{"compound": "SrS", "system": "(001) film, thickness of about 12 Å, with substitution of the outermost Sr by Ba", "method": "PBE", "calculated band-gap energy [eV]": 2.24}
{"compound": "In₃PAsSb", "space_group": "P1, #1", "method": "PBE", "calculated band-gap energy [eV]": 0.00}
{"compound": "ZnTeO₄", "space_group": "Pnma, #62", "method": "HSEsol", "calculated band-gap energy [eV]": 2.67}
{"compound": "In₂Ga₂S₃Te", "space_group": "Cm, #8", "system": "sheet, layer count 1", "method": "HSE06@PBE", "calculated band-gap energy [eV]": 1.89}
{"compound": "TiO₂", "system": "(110) film, thickness of about 8 Å, with substitution of the outermost O by S", "method": "PBEsol", "calculated band-gap energy [eV]": 0.00}
{"compound": "Sb4Se5S", "space_group": "Pmn21", "method": "LAK", "calculated band-gap energy [eV]": 1.18}
{"compound": "alpha-AgGaO₂", "method": "HSE06@PBE", "calculated band-gap energy [eV]": 1.88, "experiment": "optical gap = 2.4 eV (powder, optical onset)"}
{"compound": "Ge₂STe", "space_group": "P2₁/m, #11", "method": "r2SCAN+rVV10", "calculated band-gap energy [eV]": 0.28}
{"compound": "Al₂SeS", "space_group": "R3m, #160", "system": "sheet, 2-layer", "method": "PBE+D3(BJ)", "calculated band-gap energy [eV]": 1.73}
{"compound": "Zr₂Rh", "space_group": "I4/mcm, #140", "system": "(101) facet, d_slab = 10.5 Å", "method": "WC", "calculated band-gap energy [eV]": 0.00, "experiment": "bulk Zr2Rh (I4/mcm): band gap = 0 eV (a metal, no gap)"}
{"compound": "TaMoSe₄", "space_group": "Cm, #8", "method": "optB88-vdW", "calculated band-gap energy [eV]": 0.00}
{"compound": "Ga₂AlAs₃", "space_group": "Cmc2₁, #36", "method": "HSE06@PBE", "calculated band-gap energy [eV]": 1.65}
{"compound": "3R-MoSSe", "space_group": "R3m", "method": "HSE06@PBE", "calculated band-gap energy [eV]": 1.09, "experiment": "MoSSe (P3m1): band gap = 1.96 eV (film, 1 layer, 13 K, scanning tunnelling spectroscopy)"}
{"compound": "In₂TeS", "space_group": "Pmn2₁, #31", "system": "(110) facet, d_slab = 7.8 Å", "method": "PBEsol", "calculated band-gap energy [eV]": 0.76}
{"compound": "cubic SrF₂", "space_group": "Fm-3m, #225", "system": "(111) facet, d_slab = 16.6 Å", "method": "WC", "calculated band-gap energy [eV]": 6.52}
{"compound": "Cd₂AsBr", "space_group": "P3m1, #156", "system": "(11-20) facet, d_slab = 8.9 Å", "method": "PBEsol", "calculated band-gap energy [eV]": 0.82}